Computed values

| Formula | Space group | System | Theory | Result | measured |
|---|---|---|---|---|---|
| Mo2SnO8 | C2, No. 5 | - | vdW-DF3-opt2 | magnetization M 0.00 μB per atom | - |
| HgZnS2 | I-42d | - | G0W0 with spin-orbit coupling | theoretical E_gap 1.75 eV | - |
| half-Heusler hafnium nickel tin | - | - | DFT (r2SCAN) | bulk modulus B_0 138 GPa | - |
| LiSr6CoTa4O18 | P-3 | - | r²SCAN+rVV10 | theoretical E_gap 2.32 eV | - |
| TlMg2SbO6 | P-1 | - | a photodiode's simulation (drift-diffusion, with HSE06's gap and AMSET on r²SCAN's bands) | photodetector bandwidth 14.67 GHz; bandwidth × quantum efficiency 14.67 GHz; photocurrent density at saturation 1469.3 A/cm²; QE at 266 nm 100 % | - |
| magnesium orthosilicate (Mg2SiO4) | Fd-3m, No. 227 | - | hybrid DFT (HSE06) | theoretical smallest direct band-gap energy E_g,dir 6.99 eV | Mg2SiO4 (forsterite, Pnma): band gap = 8.4 eV (single crystal) |
| MnGeO4 | Pmn21, No. 31 | - | DFT (r2SCAN) | absolute ratio of negative- to positive-Grüneisen mode contributions to thermal expansion at room temperature, calculated with r²SCAN 1 %; direction-averaged CLTE at room temperature (full QHA with r2SCAN) 5.2 10⁻⁶/K | - |
| KRhSe2 | R-3m | temperature: 300 | self-consistent phonons (a learned potential corrected by r²SCAN+rVV10, on DFT's structure as the potential relaxed it when warm) | SCPH lowest static phonon frequency of the superlattice at room temperature with an interatomic potential corrected to the r2SCAN level 39 cm^-1; static frequency of the softest cell-doubling mode at room temperature (SCPH, r2SCAN-corrected potential) 39 cm^-1; static frequency of the lowest Γ-point optical phonon at room temperature from SCPH with an r2SCAN-corrected potential 106 cm^-1; static ω of the lowest optical phonon at Γ (if polar, T = 300 K, SCPH, r²SCAN-corrected ML potential) 106 cm^-1; SCPH anharmonicity parameter σ at room temperature with an interatomic potential corrected to the r2SCAN+rVV10 level 0.19; volume at room temperature from SCPH with an r2SCAN-corrected machine-learned potential 22.75 A^3/atom | - |
| BiBaNa | P-62m, No. 189 | - | AMSET without the carriers' screening of phonons (r²SCAN's bands fitted to HSE06's, with spin-orbit coupling) | Fröhlich scattering fraction for holes in the impurity-free crystal at room temperature 99 %; AMSET peak σS² along the most favorable axis divided by σS² along the least favorable axis at equal p-type doping and 300 K 3.8; p-type PF_max (AMSET, best axis, 300 K) 3.8 μW/(cm K²); AMSET-predicted p-type electrical conductivity at a carrier density of 10¹⁹ cm⁻³ and T = 300 K 70 S/cm; AMSET-calculated mobility at room temperature for a hole concentration of 10¹⁹ cm⁻³ 44 cm² V⁻¹ s⁻¹ | - |
| SnTiO3 | P-31c, No. 163 | - | DFT (r2SCAN) | magnetization M 0.00 μB per atom | - |
| Al3Ca | R-3m, No. 166 | - | DFT (r2SCAN) | average volume per atom 20.3 A^3/atom | - |
| Ba6Y2Al4O15 | P2/c | - | DFT (r2SCAN) | magnetization M 0.00 μB per atom | - |
| LuNi2CuZn2 | Cmmm | - | DFT (r2SCAN) | electrical resistivity due to phonon scattering at room temperature in the direction of highest conductivity, calculated with r²SCAN 6.88 μΩ cm; ratio of the largest to the smallest principal resistivity calculated with r2SCAN 1.96; phonon-limited resistivity at 77 K from the Ziman formula (r2SCAN) 1.71 μΩ cm; phonon-limited temperature coefficient of resistivity α (r2SCAN, 300 K) 0.356 % per K; Drude relaxation time at room temperature (r2SCAN) 15.3 fs; r2SCAN plasma frequency 5.66 eV | - |
| CdMg2Cl6 | C2/m, No. 12 | - | HSE06+D3 | magnetization M 0.00 μB per atom | - |
| Re5RuB12 | P-62m | - | DFT (r2SCAN) | average volume per atom 9.0 A^3/atom | - |
| AlFeF5 | Immm, No. 71 | - | r²SCAN+U | average volume per atom 11.8 A^3/atom | volume = 11.71 Å³/atom (diffraction) |
| nitratine (sodium nitrate) | - | (10-17) facet | DFT (r2SCAN) | surface energy σ 0.26 J m-2 | - |
| TcMoV2 | Fm-3m, No. 225 | - | DFT (r2SCAN) | mass per unit volume 8.82 g/cm³; ΔE vs. competing phases 10 meV per atom; E_coh 5.61 eV/atom; total DOS at the Fermi energy 0.53 per eV per atom | - |
| MnThSbN | P4/nmm, No. 129 | - | DFT (r2SCAN) | maximum magnetic moment on an individual atom 4.06 μ_B; magnetization 0.00 T; energetic preference for ferromagnetism over the lowest-lying alternative ordering -340 meV per magnetic atom | - |
| Ti2DyLaO5S2 | C2/m, No. 12 | - | DFT (r2SCAN) | mass per unit volume 5.26 g/cm³; ΔE vs. competing phases 2 meV per atom | - |
| SnBiSe2 | P4/mmm, No. 123 | - | r²SCAN+rVV10, from the Fermi surface | average plasma frequency 5.44 eV | - |
| (1 1 3)-oriented Bi3BaO4SeCl surface | P4/nmm, No. 129 | - | DFT (r2SCAN) | surface energy σ 0.44 J m-2 | - |
| Pd4CuH2 | Immm | - | DFT (r2SCAN) | bulk modulus B_0 163 GPa | - |
| BeGaNS | P3m1 | temperature: 300, grain: 20 | Boltzmann equation in r²SCAN | average lattice thermal conductivity at room temperature from the Boltzmann transport equation with r2SCAN 68.61 W/mK; smallest principal value of the lattice thermal conductivity tensor at room temperature from the Boltzmann transport equation with r²SCAN 30.67 W/mK; lattice thermal conductivity anisotropy ratio κ_max/κ_min at room temperature (BTE, r2SCAN) 2.85; ⟨Γ/ω⟩ (phonon BTE, r2SCAN, 300 K) 0.29 %; Wigner coherence term as a fraction of the total lattice thermal conductivity at room temperature (r2SCAN, Boltzmann transport) 0.38 %; mean phonon thermal conductivity κ_ph at room temperature and 20 nm grain size calculated with the r2SCAN functional 12.5 W/mK | - |
| ZnPt2O3 | I-4m2 | - | r²SCAN, quasi-harmonic to first order | mean linear thermal expansion coefficient at room temperature from r2SCAN 3.8 10⁻⁶/K; r2SCAN average linear TEC in the range 300–1000 K 5.1 10⁻⁶/K; mode-averaged Grüneisen parameter at room temperature calculated with the r²SCAN functional 0.82; r2SCAN thermal pressure coefficient at room temperature 2.08 MPa/K | - |
| LiTi2N3 | Cmcm | - | DFT (r2SCAN) | average volume per atom 11.1 A^3/atom | - |
| (1 1 2)-oriented BiPbTeI3 surface | P-4m2, No. 115 | - | r²SCAN+rVV10 | surface energy σ 0.26 J m-2 | - |
| Sr8Be2GeSi5B4O28 | P2 | - | hybrid DFT (HSE06) | theoretical smallest direct band-gap energy E_g,dir 6.48 eV | - |
| Al3YO6 | C2/m, No. 12 | - | DFT (r2SCAN) | mass per unit volume 4.04 g/cm³; ΔE vs. competing phases 91 meV per atom; E_coh 6.59 eV/atom | - |
| BeSiB2N4 | I-4, No. 82 | - | DFT (r2SCAN) | mass per unit volume 3.40 g/cm³; ΔE vs. competing phases 135 meV per atom; E_coh 6.26 eV/atom | - |
| Hf8C3N2 | C2/m, No. 12 | - | DFT (r2SCAN) | mass per unit volume 12.88 g/cm³; ΔE vs. competing phases 18 meV per atom; E_coh 7.61 eV/atom; total DOS at the Fermi energy 0.37 per eV per atom | - |
| CsSbO3 | C2/m, No. 12 | - | PBE0 | ion-clamped dielectric constant 3.24; frequency of the lowest Γ-point optical mode 39 cm^-1; maximum phonon frequency ω_max at Γ (with NAC) 841 cm^-1 | - |